First-principles data

We ran PBEsol on WAlO4 in C2/m, monoclinic (biaxially strained by +1% in the (100) plane) (remark: doubtful) and found that its electron band mass is 3.54 m_0. When mu-Ta7Co6 (biaxially strained by +0.5% in the (0001) plane) is calculated with EAM (force field), the V/N is 14.7 Å³/atom. When TaMo2W3Al2 in C2, monoclinic (biaxially strained by -1.5% in the (001) plane) is calculated with PET-OMat-S (machine-learned potential), the V/N is 15.5 Å³/atom. We ran SevenNet-0 (machine-learned potential) on Cs2RuCl2Br4 in I4/mmm, tetragonal (remark: doubtful: it relaxed to a cell whose proportions differ from the given one's by over 8%) and found that its bulk modulus K is 8 GPa. When AuHg2AlSe4 in I-42m, tetragonal is calculated with HSE06, the computed energy band gap is 0.37 eV. When Mn2Rh3P in P-3m1 is calculated with vdW-DF-C09, the formation energy per atom is -0.23 eV per atom. We ran r2SCAN on RhAuCu4 in Pmmm, orthorhombic and found that its longest Au bond length in the first coordination shell is 2.794 Å. We ran optPBE-vdW on CrMnSe4 in C2/m and found that its magnetization M is 0.87 μB/atom. When C6H5FN2 in P-1, triclinic is calculated with LDA (remark: doubtful), the reciprocal of the direction-averaged inverse hole effective mass is 3.985 m_0. When LaBiAl2O6 in P-3m1, trigonal is calculated with PBEsol, the median optical excitation energy is 7.492 eV. We ran DD-RSH-CAM on C2H6O6 in P2_1/c, monoclinic and found that its computed minimum vertical band gap is 8.664 eV. When NpCl3 in P6_3/m, hexagonal is calculated with PBEsol, the strong-absorption onset (α = 10 μm⁻¹) is 3.196 eV, the reflectance R at λ = 589 nm is 16.37 %, the index of refraction n for 589 nm light is 2.358, the optical extinction coefficient at a wavelength of 589 nm is 0.041, the index of refraction n for 193 nm light is 2.686 and the optical extinction coefficient at a wavelength of 193 nm is 0.690. We ran HSE06 on Hf4MnFe3 in P4/mmm, tetragonal (at 2 GPa) and found that its magnetization M is 0.08 μB/atom. We ran LDA on Pd5Ag in C2/m, monoclinic (biaxially strained by -1% in the (001) plane) and found that its DOS within ~0.2 eV of E_F is 1.617 states/eV per atom, its energy difference ΔE with respect to the unstrained lattice is 3.148 meV per atom and its average in-plane normal stress (+ tensile, − compressive) is -3.705 GPa. We ran r2SCAN on spinel CdCr2S4 in Fd-3m, cubic and found that its magnetization M is 0.86 μB/atom. Experiment gives CdCr2S4 (Fd-3m) a saturation moment per atom of 0.8571 μB. When Al4NP2Sb in Pm, monoclinic (Pm ordering, 46% unlike pairs) is calculated with r2SCAN, the V/N is 19.2 Å³/atom.